Calculated properties

Crystal  Symmetry  Case  Method  Remark  Result  observed
rhombohedral ordered ScP0.5As0.5  R-3m, rhombohedral  -  DFT-LDA  -  ΔHf -1.53 eV/atom  -
monoclinic ordered In0.25Al0.75As0.25Sb0.75  Cm, monoclinic  +1% biaxial strain in the (001) plane  SevenNet-0 (machine-learned potential)  -  atomic volume 29.9 A^3/atom  -
SiC  P42/mnm  +1.6% biaxial strain in the (001) plane, other dimensions held  HSE06 hybrid DFT  -  calculated electronic band gap 3.04 eV  unstrained SiC (3C): band gap = 2.3 eV (indirect; same value listed for 0 K and room temperature)
B2 NiMn  Pm-3m  +1.5% uniaxial strain along [001]  HSE06 hybrid DFT  -  atomic volume 13.0 A^3/atom  unstrained NiMn (Pm-3m): volume = 13.23 Å³/atom (diffraction)
tetragonal ordered Mg0.75Zn0.25S  P4/mmm, tetragonal  -  DFT (PBEsol)  -  softest optical mode frequency at q = 0 (negative if unstable) 28.10 cm-1  -
Pb4GeSn3  Cm  -  DFT (PBEsol)  -  atomic volume 36.4 A^3/atom  -
monoclinic In4Sn  C2/m, monoclinic  +1.5% biaxial strain in the (001) plane  r2SCAN meta-GGA  doubtful  E_strained − E_unstrained 2.892 meV atom⁻¹  -
orthorhombic MgTiN2  Pmmn, orthorhombic  -  DFT (PBEsol)  doubtful  average electron effective mass 0.33 m_e  -
rhombohedral CuF3 (copper(III) fluoride)  R-3c, rhombohedral  -1.2% biaxial strain in the (10-10) plane  WC  -  softest optical mode frequency at q = 0 (negative if unstable) 152.4 cm-1  -
cubic KPd2H  Fd-3m, cubic  -  r2SCAN meta-GGA  -  ΔHf -0.23 eV/atom  -
monoclinic ordered InGaS2.5Se0.5  C2, monoclinic  -4.5% uniaxial strain along [100]  DFT (PBEsol)  -  E_strained − E_unstrained 11.44 meV atom⁻¹; axial stress under uniaxial loading (tensile positive) -4.166 GPa  -
monoclinic In3AlN3Sb  Cm, monoclinic  -  HSE06 hybrid DFT  -  softest optical mode frequency at q = 0 (negative if unstable) 77.75 cm-1  -